We ran GGA-PBEsol on VNbSe4 [P21/c] (no spin) and found that its V/N is 19.8 Å^3/atom. When ordered In$_{0.75}$Ga$_{0.25}$P [P3m1] is calculated with GGA-PBEsol, the V/N is 24.0 Å^3/atom. When ThCr2Si2-type BaCo$_{2}$As$_{2}$ [I4/mmm] (AFM, alternating (110) planes) is calculated with GGA-PBE, the V/N is 19.8 Å^3/atom. When rock-salt LiBr [Fm-3m] (at 10 GPa) is calculated with RPBE, the V/N is 17.1 Å^3/atom. In experiments on LiBr (Fm-3m) at ambient pressure, the volume is 20.81 Å³/atom (diffraction). We ran GGA-PBEsol on Y$_{2}$AgO$_{4}$ [I4/mmm] (under 16 GPa pressure) and found that its V/N is 11.9 Å^3/atom. We ran rigid-ion Morse (force field) on Zr$_{2}$TiSiO$_{8}$ [Cmmm] and found that its V/N is 11.0 Å^3/atom. When InGaO$_{3}$ [Cm] is calculated with GGA-PBE, the V/N is 12.5 Å^3/atom. Experimentally, InGaO3 (P63/mmc) has a volume of 11.42 Å³/atom (diffraction). We ran GGA-PBEsol on PbCdTe$_{2}$ [R-3m] and found that its V/N is 30.1 Å^3/atom. We ran r²SCAN on AgAl$_{3}$ [P-6m2] and found that its V/N is 16.3 Å^3/atom. When ilmenite ZnSnO$_{3}$ ((10-10) plane strained biaxially by -0.5%) is calculated with SevenNet-l3i5+D3(BJ) (machine-learned potential), the V/N is 11.6 Å^3/atom. When In$_{3}$BP$_{4}$ [P-43m] is calculated with GGA-PBEsol, the V/N is 21.2 Å^3/atom. When Fe$_{2}$PtPdNi$_{4}$ [Amm2] is calculated with EAM (force field), the V/N is 11.9 Å^3/atom. When CdZn2O3 [Cm] (-1% uniaxial strain along [010]) is calculated with GGA-PBEsol, the V/N is 13.1 Å^3/atom. We ran PET-OMAD-S+D3(BJ) (machine-learned potential) on Sn$_{3}$SSe$_{5}$ [R3] ((0001) plane strained biaxially by +1.5%) and found that its V/N is 23.1 Å^3/atom. When Ca$_{4}$BiNbS$_{8}$ [C2/m] is calculated with GGA-PBE, the V/N is 25.6 Å^3/atom. When Ge7Sn [P3m1] (+3% biaxial strain in the (0001) plane) is calculated with GGA-PBEsol, the V/N is 25.5 Å^3/atom.